We ran revTPSS on Sr2FeNbO6 (space group Fm-3m) (remark: not the ground state) and found that its largest spin moment on one atom is 4.020 μB.

When CaAuInGa intermetallic (space group C2/m) (at 4.5 GPa) is calculated with MS-B86bl, the calculated band gap is 0.00 eV.

We ran HSE06 on La₂Ag₂SiZn (space group P3m1) (on the lattice of La2Ag2SiSn) and found that its density of states within about 0.2 eV of the Fermi level is 0.778 states/eV per atom.

When Pb₃SnO₆ (lead tin oxide) (space group R3̄) (at 3 GPa) is calculated with HSE06, the volume is 13.9 Å³ per atom.

When YHf2B6 (space group P6/mmm) is calculated with r2SCAN, the energy of formation is -0.91 eV per atom.

We ran HSE06 on Mg₂ZnTe₃ (magnesium zinc telluride) (space group Cc) and found that its lowest optical phonon at the zone centre (negative if imaginary) is 42.18 cm⁻¹.

We ran AM05 on YV₂Ge₂ (yttrium vanadium germanide) (space group I4/mmm) and found that its calculated band gap is 0.00 eV.

When Ra₂LaBiO₆ (radium lanthanum bismuth oxide) (space group R3̄) is calculated with r2SCAN (remark: doubtful: the cell is unstable against strain in DFT), the elastic constant C11 is 89.36 GPa, the elastic constant C12 is 179.4 GPa, the elastic constant C13 is 80.40 GPa, the elastic constant C33 is 165.6 GPa and the elastic constant C44 is -8.26 GPa.

When TlHfS2Cl (space group P21/m) is calculated with MS2 (remark: doubtful: it includes the strain energy of another functional's geometry), the energy of formation is -1.39 eV per atom.

We ran PBEsol on TaNi₂Cu intermetallic (space group P4/mmm) (remark: doubtful: the cell is unstable against strain in DFT) and found that its elastic constant C11 is 186.7 GPa, its elastic constant C12 is 222.1 GPa, its elastic constant C13 is 205.3 GPa, its elastic constant C33 is 267.8 GPa and its elastic constant C44 is 71.97 GPa.

We ran r2SCAN on SrMgAl₂Ge₂ (strontium magnesium aluminum germanide) (space group P3̄m1) and found that its density is 3.984 g/cm³, its mean distance to the nearest neighbour is 2.802 Å, its lattice constant a is 4.592 Å, its lattice constant c is 7.102 Å and its mean distance from the Al site to its 3 nearest neighbours is 2.679 Å.

We ran HSE06 on AlGeO₃ (space group P3̄1m) (at 5 GPa) and found that its calculated smallest direct gap is 5.444 eV.

We ran PET-MAD-S 1.6 (machine-learned potential) on K₂NaLiTe₂ (potassium sodium lithium telluride) (space group P4̄m2) and found that its energy of formation is -1.24 eV per atom.

We ran LDA on Sc₂SbTe (space group R3̄m) and found that its lowest optical phonon at the zone centre (negative if imaginary) is 124.8 cm⁻¹.

We ran r2SCAN on Sr₈PtAu intermetallic (space group C2/m) and found that its density of states within about 0.4 eV of the Fermi level is 0.883 states/eV per atom, its highest zone-centre vibration of the computed cell is 129.1 cm⁻¹ and its energy of mixing from Sr4Pt and Sr4Au in the P2/m structure is 0.898 meV/atom.

When W2Se3Te (space group P3m1) (-1.5% biaxial strain in the (0001) plane) is calculated with rVV10, the lowest optical phonon at the zone centre (negative if imaginary) is 21.07 cm⁻¹.

When Ga3PSb2 (space group I-4m2) is calculated with r2SCAN, the lowest optical phonon at the zone centre (negative if imaginary) is 55.35 cm⁻¹, the mean lattice thermal conductivity at 300 K is 20.22 W/(m K), the lattice thermal conductivity across the c axis at 300 K is 22.05 W/(m K) and the mean lattice thermal conductivity at 300 K with a single isotope of each element is 20.71 W/(m K).

When Na₂PdH₆ (sodium palladium hydride) (space group Fm3̄m) (+3% uniaxial strain along [001]) is calculated with HSE06, the calculated smallest direct gap is 4.622 eV.

We ran PET-MAD-S 1.6 (machine-learned potential) on hexagonal diamond Si (space group P63/mmc) (+1% uniaxial strain along [0001]) and found that its volume is 20.4 Å³ per atom. Experimentally, unstrained Si (Fd-3m) has a volume of 20.02 Å³/atom (298 K, diffraction).

When Rb₂Ag₂TiSe₄ (rubidium silver titanium selenide) (space group C222) is calculated with LDA, the energy of formation is -0.93 eV per atom.

When Na₂InRhCl₆ (sodium indium rhodium chloride) (space group R3) (on the lattice of Na2LiRhCl6) is calculated with PET-OMat-S+D3(BJ) (machine-learned potential), the lowest optical phonon at the zone centre (negative if imaginary) is 72.62 cm⁻¹.

We ran LDA on WMoNiAl intermetallic (space group F4̄3m) and found that its density of states within about 0.2 eV of the Fermi level is 0.833 states/eV per atom and its mean Fermi velocity is 3.111 10⁵ m/s.

When CN (space group Pnnm) (-4.5% biaxial strain in the (010) plane) is calculated with optB88-vdW, the lowest optical phonon at the zone centre (negative if imaginary) is 367.5 cm⁻¹.

When Fr₄CuBr₃ (francium copper bromide) (space group Cmmm) is calculated with HSE06, the density is 4.635 g/cm³, the mean distance to the nearest neighbour is 3.753 Å, the lattice constant a is 10.69 Å, the lattice constant b is 15.07 Å, the lattice constant c is 5.320 Å and the mean distance from the Cu site to its 6 nearest neighbours is 3.798 Å.